Calculated properties

DFT (LDA) predicts that the (100) surface of Ag3Cu (P4/nmm) (7.1 Å film) has a calculated electronic band gap of 0.00 eV.

HSEsol gives the Nb2Co3Al(10-10) surface (P63/mmc, #194) (8.4 Å film) a calculated electronic band gap of 0.00 eV.

r2SCAN+D3(BJ)-ATM predicts that the YAlN2(010) surface (Pna21, #33) (7.0 Å film) has a calculated electronic band gap of 2.44 eV.

r2SCAN+D3(BJ) gives SnTe2 (R-3m) a calculated electronic band gap of 0.00 eV.

DFT-HSE06 gives a (010) film of WIrCo2 (about 9 Å thick ({10-10} on the underlying hexagonal axes)) a calculated electronic band gap of 0.00 eV.

DFT-HSE06 predicts that a slab cut parallel to the (100) plane of YRh2Ga2 (about 8 Å thick (on the ordered crystal's own axes), with Zn for the outermost Ga) has a calculated electronic band gap of 0.00 eV.

rVV10 gives a two-dimensional (2D) nanosheet of Al2Te5 (C2/m, #12) (1 layer) a calculated electronic band gap of 1.23 eV.

WC gives the Mg2ZnO3(010) surface (Cmmm, #65) (19.1 Å film) a calculated electronic band gap of 1.87 eV.

DFT-HSE06 gives MoIr5 (Amm2, #38) a calculated electronic band gap of 0.00 eV.

DFT-HSE06 gives Ba3In2O6 (I4/mmm) a calculated electronic band gap of 2.11 eV. As measured, it has a band gap of 2.8 eV (tetragonal, powder).

rev-vdW-DF2 gives Sb2Sc2Se3Te3 (Cm) a calculated electronic band gap of 0.32 eV.

DFT-r2SCAN gives the Sc3Mn2PdGe3(010) surface (Amm2, #38) (22.5 Å film) (remark: not the ground state) a calculated electronic band gap of 0.00 eV.

MS-PBEl predicts that a slab cut parallel to the (111) plane of Ir6Al2B (about 9 Å thick (on the ordered crystal's own axes)) has a calculated electronic band gap of 0.00 eV.

DFT-HSE06 gives the (110) surface of AgBi3O4Br2 (Amm2) (7.8 Å film) a calculated electronic band gap of 2.86 eV.

vdW-DF2 predicts that MgPt4Ni4 (I4/mmm) has a calculated electronic band gap of 0.00 eV.

DFT-HSE06 predicts that the PrSF(100) surface (P4/nmm, #129) (5.8 Å film) has a calculated electronic band gap of 2.55 eV. As measured, bulk PrSF (tetragonal, PbFCl type, P4/nmm) has an optical gap of 2.6 eV (diffuse reflectance).

DFT-r2SCAN predicts that Zr3TaAl2C2 (Cm, #8) has a calculated electronic band gap of 0.00 eV.

DFT (LDA) gives the Pd2AuBi4(10-11) surface (R-3m, #166) (3.9 Å film) a calculated electronic band gap of 0.00 eV.

TM gives the (100) surface of Ti3Pt3Ge2Si (Imm2) (4.2 Å film) (remark: doubtful: the gap is so narrow that the bands may be crossed or inverted) a calculated electronic band gap of 0.05 eV.

DFT-HSE06 gives the FeCoNi(001) surface (Pnma, #62) (11.2 Å film) a calculated electronic band gap of 0.00 eV.

HISS+SOC predicts that the TaNb2C3(100) surface (P4/nmm, #129) (6.3 Å film) has a calculated electronic band gap of 0.00 eV.

DFT-HSE06 predicts that the YRh2Sn(100) surface (I4/mmm, #139) (11.1 Å film) has a calculated electronic band gap of 0.00 eV.

HSE12s predicts that ordered Ba0.75Sr0.25Po (Pm-3m, #221) has a calculated electronic band gap of 2.05 eV.

DFT-PBEsol gives the Ba2AuN(11-20) surface (R3m, #160) (6.0 Å film) a calculated electronic band gap of 0.48 eV.

DFT-PBEsol gives LaAu3As2 (P-1) a calculated electronic band gap of 0.00 eV.

DFT-PBEsol gives RePtFe2 (C2/m, #12) (remark: not the ground state) a calculated electronic band gap of 0.00 eV.

DFT-HSE06 predicts that VCd3Ga3 (R-3m, #166) has a calculated electronic band gap of 0.00 eV.

DFT-HSE06 predicts that the (110) surface of ScAgZn2 (Fm-3m) (18.0 Å film) has a calculated electronic band gap of 0.00 eV.

r2SCAN+rVV10 predicts that the lithium hexafluorogermanate(001) surface (P42/mnm, #136) (8.8 Å film) has a calculated electronic band gap of 7.35 eV.

DFT-HSE06 gives the (001) surface of MgHf5Ir6 (Immm) (6.5 Å film) a calculated electronic band gap of 0.00 eV.

DFT-HSE06 gives lead selenide (P63/mmc, #194) a calculated electronic band gap of 0.17 eV. Measurements on PbSe (Fm-3m) find a band gap of 0.27 eV (powder, diffuse reflectance).

DFT-HSE06 gives the ordered W0.625Mo0.375(110) surface (P4/mmm, #123) (11.1 Å film) a calculated electronic band gap of 0.00 eV.